Calculated properties

BaFe2S4 [P6_3, no. 173], Ni_Fe, site fraction 1/8 / DFT-PBEsol / unit cell dimension a 5.947 Å / lattice parameter c 10.95 Å / mean dopant–neighbour distance over the 4 closest atoms 2.145 Å / relative change in mean atomic volume -1.155 %
Ga2Al2PAs3 [P3m1], neutral P interstitial, 32-atom cell, from the pure elements / MACE-MPA-0 (machine-learned potential) / formation enthalpy 2.15 eV
Pb2CuTeO6 [I4/m], F substituting for O (1-fold site), 1 in 30 / DFT (r2SCAN) / calculated maximum bandgap in the neighbourhood of the Fermi energy 0.613 eV / calculated highest occupied to lowest unoccupied eigenvalue gap 0.000 eV
BiSbSeTe2, neutral V_Sb in a sheet, simulation box of 35 atoms / DFT-PBE (remark: doubtful) / total spin magnetic moment of the cell 0.925 μB
SnCdSe2 [P4/mmm, no. 123], Al_Cd, site fraction 1/8 / DFT (LDA) / substitutional energy -0.20 eV
(110) Ti3Pd5 surface [P4/mmm, no. 123], t_film = 4.7 Å / DFT-PBE / surface formation energy 1.48 J m-2
α-GeSe, 2D slab, 1 layer thick / PBE0@PBE / ionisation energy 5.11 eV; vs experiment: GeSe (orthorhombic layered, Pnma): ionisation energy 5.48 eV (XPS)
SiGeO4 [P63] / DFT (r2SCAN) / atomic volume 16.4 Å³ per atom
ordered Mo0.25W0.75S2, 2D slab / HSEsol / calculated energy band gap 2.24 eV
InGa2AlO6 [R3], neutral Ga-on-Al antisite, 40-atom cell, from the pure elements / WC (remark: doubtful: it includes the strain energy of another functional's geometry) / formation enthalpy 2.97 eV
(100) Ga2AlNP2 surface [Imm2, no. 44], t_film = 7.3 Å / PBE0@PBE / EA 4.08 eV
InAlS3 [P6_3/mmc, no. 194], neutral V_Al, simulation box of 30 atoms / DFT-PBE (remark: doubtful) / total spin magnetic moment of the cell 0.249 μB / largest local spin magnetic moment μ_spin 0.051 μB
Au2SO4 [Fddd, no. 70], 2D slab, layer count 2 / hybrid DFT (HSE06) / ionisation energy 6.33 eV
Li4SrCaNb4O14 [Amm2, no. 38] / MACE-MPA-0+D3(BJ) (machine-learned potential) (remark: doubtful: the cell and its end members may not have kept one structure) / energy of mixing ΔE_mix (reference states: Li2SrNb2O7 and Li2CaNb2O7, both in space group Cmcm) 2.472 meV/atom
Hg3ZnSeSTe2 [Cm, no. 8] / Stillinger-Weber (force field) / transverse acoustic velocity vT in polycrystalline form 1.548 km/s / Debye temperature derived from elastic moduli 169.9 K
(10-11) CdAl4 surface [R-3m, no. 166], t_film = 7.5 Å / DFT-PBEsol / average nearest-neighbour interatomic distance 2.729 Å / vertical distance between the film's topmost and bottommost nuclei 6.118 Å / minimum atomic pair distance r_min 2.684 Å
In2Al4NP5 [P1, no. 1], neutral P_Al (site 3 of 4), simulation box of 24 atoms / mBJ / calculated maximum bandgap in the neighbourhood of the Fermi energy 0.563 eV / calculated highest occupied to lowest unoccupied eigenvalue gap 0.000 eV
Pt3Au2Ag [Amm2, no. 38], neutral V_Au (site 1 of 2), simulation box of 36 atoms / DFT-PBEsol / average outward displacement of the defect's nearest neighbors -0.054 Å / largest atomic shift in the host crystal 0.092 Å
AuTlI4 [P21/c], sheet, 2 layers / DFT-PBE / ionisation energy 5.80 eV
K2CdSe2O6 [R-3m, no. 166] / HSE06@PBE / calculated maximum bandgap in the neighbourhood of the Fermi energy 5.366 eV / calculated highest occupied to lowest unoccupied eigenvalue gap 5.366 eV; vs experiment: band gap 4.77 eV (powder, UV-vis diffuse reflectance)
(001) rock-salt NaBr surface, t_film = 8.9 Å / DFT-PBEsol / ionisation energy 6.37 eV
ordered In0.5Ga1.5O3 [Cm, no. 8] / MACE-MPA-0 (machine-learned potential) / formation energy from the elements -1.93 eV per atom
(010) ordered Hf0.5Zr0.5O2 surface [Pc, no. 7], t_film = 10.1 Å / HSE06@PBE / calculated energy band gap 5.25 eV
chalcopyrite ZnGeP2 [I-42d, no. 122] / DFT-PBEsol / maximum phonon frequency at Γ (simulation cell) 385.8 cm-1